Simulation summary

| formula | space group | method | volume [Å³ per atom] | lab value |
|---|---|---|---|---|
| ordered Si0.125Ge0.875 | P-43m | PET-OMat-S (machine-learned potential) | 23.4 | - |
| N3 Ta2 Zr1 | P-62m | PBE | 11.9 | - |
| Ge1 O4 Ti1 | Cmmm | PBEsol | 9.9 | - |
| Al1 Se2 Tl1 | I4/mcm | rev-vdW-DF2 | 26.6 | - |
| PbSiC2 | P3m1 | PET-OMat-S+D3(BJ) (machine-learned potential) | 14.0 | - |
| NiPd3 | Pm-3m | PET-OMat-S (machine-learned potential) | 14.3 | - |
| Al1 Cu2 Ti1 | P4mm | r2SCAN | 13.6 | Al1 Cu2 Ti1 (Fm-3m): volume = 13.66 Å³/atom (diffraction) |
| ordered In0.8Ga0.2P0.6As0.4 | P1 | PBE+D3(BJ) | 25.8 | - |
| Ta | Im-3m | EAM (force field) | 18.0 | volume = 18.01 Å³/atom (diffraction) |
| S4 Ta1 W1 | Cm | r²SCAN+rVV10 | 18.7 | - |
| CuAu-ordered Al0.5Ga0.5As | P-4m2 | MACE-MPA-0 (machine-learned potential) | 23.6 | - |
| Ga1 S1 Se1 Tl1 | Fmmm | PET-OMAD-S (machine-learned potential) | 24.2 | - |
| SrCaSn2O6 | Fm-3m | rigid-ion Morse (force field) | 13.2 | - |
| rock-salt HfN | Fm-3m | PBE | 11.7 | volume = 11.53 Å³/atom (diffraction) |
| PdCuIn4 | I422 | revPBE | 21.6 | - |
| hexagonal antiperovskite LiBa3N | - | AM05 | 37.7 | - |
| Sb2 V3 | R-3m | PBEsol | 17.3 | - |
| LiAg2Cd | Fm-3m | PET-MAD-S 1.6 (machine-learned potential) | 17.5 | - |
| Ge2 Ni1 Pd1 | Pmn21 | PBEsol | 14.5 | - |
| As1 Ga1 In1 N1 | P3m1 | PBE | 19.7 | - |
| Cd3 S1 Se2 | R3 | PBEsol | 27.1 | - |
| hawleyite (CdS) | - | PET-OMAD-S+D3(BJ) (machine-learned potential) | 24.0 | volume = 24.81 Å³/atom (diffraction) |
| ordered Mg0.5Zn0.5O | P3m1 | r2SCAN | 11.8 | - |
| rock-salt NaCl | Fm-3m | MACE-MPA-0 (machine-learned potential) | 23.3 | volume = 22.19 Å³/atom (diffraction) |